With PBE, we obtain for CoPt2Ni2Si4 [P3m1] (+1% uniaxial strain along [0001]) an a-axis length of 3.933 Å, a unit-cell edge length c of 9.719 Å, a volumetric mass density of 8.657 g/cm3, a mean nearest-neighbour distance of 2.312 Å, a d_min(Si–first shell) of 2.213 Å and a longest center-to-vertex distance in the Si coordination polyhedron of 2.673 Å.

With PBE, we obtain for AgBiGe₂P₄ [I-4] an a-axis length of 5.994 Å, a unit-cell edge length c of 10.70 Å, a volumetric mass density of 5.064 g/cm3, a mean nearest-neighbour distance of 2.440 Å, a d_min(P–first shell) of 2.361 Å and a longest center-to-vertex distance in the P coordination polyhedron of 2.807 Å.

Calculations on Mn₂CoCuSb₂ [R3m] with PBE yield an a-axis length of 4.206 Å, a unit-cell edge length c of 20.62 Å, a volumetric mass density of 7.503 g/cm3 and a mean nearest-neighbour distance of 2.526 Å.

Calculations on ordered AlP₀.₅Sb₀.₅ [R3m] (uniaxial [0001] strain of -3%) with PBE yield an a-axis length of 4.168 Å, a unit-cell edge length c of 19.79 Å, a volumetric mass density of 3.458 g/cm3, a mean nearest-neighbour distance of 2.450 Å, a d_min(Sb–first shell) of 2.598 Å and a longest center-to-vertex distance in the Sb coordination polyhedron of 2.636 Å.

With r2SCAN, we obtain for Au2CuInSn4 [P2/m] an a-axis length of 5.491 Å, a unit-cell parameter b of 4.375 Å, a unit-cell edge length c of 7.781 Å, a volumetric mass density of 9.307 g/cm3, a mean nearest-neighbour distance of 2.715 Å and a lattice angle β of the conventional cell of 91.80 degrees.

Calculations on Al₂B₄N₃P₃ [Amm2] with PBE+D3(BJ) yield an a-axis length of 6.412 Å, a unit-cell parameter b of 3.088 Å, a unit-cell edge length c of 16.17 Å, a volumetric mass density of 2.408 g/cm3 and a mean nearest-neighbour distance of 1.661 Å.

With PBE, we obtain for Sc₂InGaN₄ [I4/mmm] an a-axis length of 4.517 Å, a unit-cell edge length c of 9.023 Å, a volumetric mass density of 5.961 g/cm3, a mean nearest-neighbour distance of 2.207 Å, a d_min(N–first shell) of 2.124 Å and a longest center-to-vertex distance in the N coordination polyhedron of 2.387 Å.

With PBEsol, we obtain for SiO₂ [Ama2] (+1% (100) biaxial strain) an a-axis length of 8.347 Å, a unit-cell parameter b of 8.948 Å, a unit-cell edge length c of 5.078 Å, a volumetric mass density of 2.104 g/cm3, a mean nearest-neighbour distance of 1.619 Å and a d_min(Si–first shell) of 1.618 Å. In experiments on unstrained SiO2 (amorphous, fused quartz), the density is 2200 kg/m³ (298 K).

With PBE, we obtain for ZrTa2Nb2N5 [R3m] (remark: doubtful: the k-mesh, or the interpolation on it, may be too coarse) an a-axis length of 3.155 Å and a unit-cell edge length c of 38.39 Å.

With r2SCAN+D3(BJ), we obtain for Al8Te4Se3S [P3m1] (-1.2% biaxial strain in the (0001) plane) an a-axis length of 3.843 Å, a unit-cell edge length c of 33.80 Å, a volumetric mass density of 3.822 g/cm3, a mean nearest-neighbour distance of 2.519 Å, a d_min(Te–first shell) of 2.610 Å and a longest center-to-vertex distance in the Te coordination polyhedron of 2.611 Å.

With PBEsol, we obtain for YNbO₄ [P2₁] (-2.4% (100) biaxial strain) an a-axis length of 5.252 Å, a unit-cell parameter b of 5.053 Å, a unit-cell edge length c of 5.205 Å, a volumetric mass density of 5.967 g/cm3, a mean nearest-neighbour distance of 2.016 Å and a d_min(Nb–first shell) of 1.945 Å. Experimentally, unstrained YNbO4 (β-fergusonite, C2/c) has a density of 5.57 g/cm³ (calculated from cell).

With PBE+D3(BJ), we obtain for montroydite (HgO) [Pnma] an a-axis length of 6.715 Å and a volumetric mass density of 10.69 g/cm3. Experiment gives HgO (Pnma) a = 6.612, b = 5.52, c = 3.521 Å (on the paper's own axes) and a density of 11.14 g/cm³ (298 K).

With r2SCAN, we obtain for spinel CuCrTiS₄ [Imma] (+1% (100) biaxial strain) an a-axis length of 6.921 Å, a unit-cell parameter b of 7.163 Å, a unit-cell edge length c of 10.01 Å, a volumetric mass density of 3.904 g/cm3, a mean nearest-neighbour distance of 2.314 Å and a d_min(Cu–first shell) of 2.264 Å. As measured, unstrained CuCrTiS4 (spinel, Fd-3m) has a density of 3.93 g/cm³ (X-ray density).

Calculations on chalcopyrite AgGaS2 [I-42d] (at 2 GPa) with PBEsol yield an a-axis length of 5.611 Å, a unit-cell edge length c of 10.38 Å, a volumetric mass density of 4.914 g/cm3, a mean nearest-neighbour distance of 2.323 Å, a d_min(Ag–first shell) of 2.477 Å and a longest center-to-vertex distance in the Ag coordination polyhedron of 2.477 Å. As measured, AgGaS2 (I-42d) at ambient pressure has a = 5.757, c = 10.304 Å (X-ray diffraction) and a density of 4.702 g/cm³ (298 K).

Calculations on NaLiI6O16 [P-4] (at 2.5 GPa) with PBE yield an a-axis length of 7.834 Å, a unit-cell edge length c of 5.807 Å, a volumetric mass density of 4.881 g/cm3, a mean nearest-neighbour distance of 1.895 Å, a d_min(Na–first shell) of 2.297 Å and a longest center-to-vertex distance in the Na coordination polyhedron of 2.297 Å.

With PBE+U, we obtain for CsRb₂Mn₃F₉ [P6₃/mmc] an a-axis length of 6.225 Å and a unit-cell edge length c of 15.24 Å.

With rVV10, we obtain for WMo₃Se₄Te₄ [P3m1] an a-axis length of 3.472 Å, a unit-cell edge length c of 27.41 Å, a volumetric mass density of 7.532 g/cm3 and a mean nearest-neighbour distance of 2.656 Å.

With PBEsol, we obtain for Ge2Si2C [R3m] (-1% biaxial strain in the (0001) plane) an a-axis length of 3.561 Å, a unit-cell edge length c of 45.49 Å, a volumetric mass density of 4.257 g/cm3, a mean nearest-neighbour distance of 2.110 Å, a d_min(Si–first shell) of 1.900 Å and a longest center-to-vertex distance in the Si coordination polyhedron of 2.340 Å.

Calculations on Al4TeSeP2 [Fmm2] (at 6 GPa) with PBEsol yield an a-axis length of 6.108 Å, a unit-cell parameter b of 9.179 Å, a unit-cell edge length c of 10.42 Å, a volumetric mass density of 4.279 g/cm3, a mean nearest-neighbour distance of 2.449 Å and a d_min(Al–first shell) of 2.345 Å.

With r2SCAN, we obtain for Mg₃SeTe₂ [Imm2] (+1.5% (010) biaxial strain) an a-axis length of 4.513 Å, a unit-cell parameter b of 13.19 Å, a unit-cell edge length c of 6.361 Å, a volumetric mass density of 3.572 g/cm3, a mean nearest-neighbour distance of 2.669 Å and a d_min(Te–first shell) of 2.800 Å.

With PBEsol, we obtain for a sheet of TaWS4 (-1.5% uniaxial strain in its plane, at right angles to a shortest lattice vector) an a-axis length of 3.244 Å, a unit-cell parameter b of 5.529 Å, a mean nearest-neighbour distance of 2.409 Å, a vertical distance between the top and bottom atoms of 3.132 Å, a d_min(Ta–first shell) of 2.434 Å and a longest center-to-vertex distance in the Ta coordination polyhedron of 2.443 Å.

Calculations on Ni₂InSb [P2₁] (under 3 GPa pressure) with PBEsol yield an a-axis length of 4.874 Å, a unit-cell parameter b of 5.049 Å, a unit-cell edge length c of 5.087 Å, a volumetric mass density of 9.432 g/cm3, a mean nearest-neighbour distance of 2.555 Å and a d_min(Sb–first shell) of 2.516 Å.

With PBE, we obtain for MnCoAs [Pnma] an a-axis length of 6.137 Å, a unit-cell parameter b of 3.618 Å and a unit-cell edge length c of 6.960 Å.

With PBE, we obtain for Ca₂Ni₄Ag₃ [Cmcm] an a-axis length of 9.586 Å, a unit-cell parameter b of 5.208 Å and a unit-cell edge length c of 12.87 Å.

Calculations on ScBa₂Ni₃O₇ [Pmmm] (under 8 GPa pressure) with PBEsol yield an a-axis length of 3.701 Å, a unit-cell parameter b of 3.696 Å, a unit-cell edge length c of 11.03 Å, a volumetric mass density of 6.687 g/cm3, a mean nearest-neighbour distance of 2.017 Å and a mean radius of the first coordination shell around the nickel site of 1.896 Å.

With PBE, we obtain for CdZnSnO4 [Pmma] an a-axis length of 6.269 Å, a unit-cell parameter b of 3.306 Å, a unit-cell edge length c of 9.071 Å, a volumetric mass density of 6.368 g/cm3 and a mean nearest-neighbour distance of 2.061 Å.

Calculations on SrCr2BiO6 [R3] with PBE+U yield an a-axis length of 5.564 Å and a unit-cell edge length c of 13.77 Å.

With PBEsol, we obtain for Cr₂GaC MAX phase (uniaxial [1-100] strain of -3%) an a-axis length of 2.778 Å, a unit-cell edge length c of 12.51 Å, a volumetric mass density of 7.253 g/cm3, a mean nearest-neighbour distance of 2.094 Å, a d_min(C–first shell) of 1.924 Å and a longest center-to-vertex distance in the C coordination polyhedron of 1.950 Å. In the lab, unstrained Cr2GaC (P63/mmc) shows a = 2.884, c = 12.605 Å (powder XRD) and a density of 6.81 g/cm³ (theoretical density from lattice parameters).

With r2SCAN, we obtain for Cd3SSeTe [P3m1] an a-axis length of 4.376 Å, a unit-cell edge length c of 10.74 Å, a volumetric mass density of 5.368 g/cm3, a mean nearest-neighbour distance of 2.635 Å, a d_min(Se–first shell) of 2.663 Å and a longest center-to-vertex distance in the Se coordination polyhedron of 2.671 Å.

With PBEsol, we obtain for SnSi₂CGe₂ [Imm2] (+1% (001) biaxial strain) an a-axis length of 3.650 Å, a unit-cell parameter b of 3.876 Å, a unit-cell edge length c of 16.32 Å, a volumetric mass density of 4.780 g/cm3, a mean nearest-neighbour distance of 2.235 Å and a d_min(C–first shell) of 2.041 Å.

Calculations on Ti₃Nb₃Al₂C₄ [P3m1] (uniaxial [11-20] strain of -2%) with PBEsol yield an a-axis length of 3.067 Å, a unit-cell edge length c of 18.76 Å, a volumetric mass density of 5.765 g/cm3, a mean nearest-neighbour distance of 2.242 Å, a d_min(C–first shell) of 2.054 Å and a longest center-to-vertex distance in the C coordination polyhedron of 2.206 Å.

With PBE, we obtain for LuV10Mn2 [Cmcm] an a-axis length of 8.981 Å, a unit-cell parameter b of 9.992 Å and a unit-cell edge length c of 8.354 Å.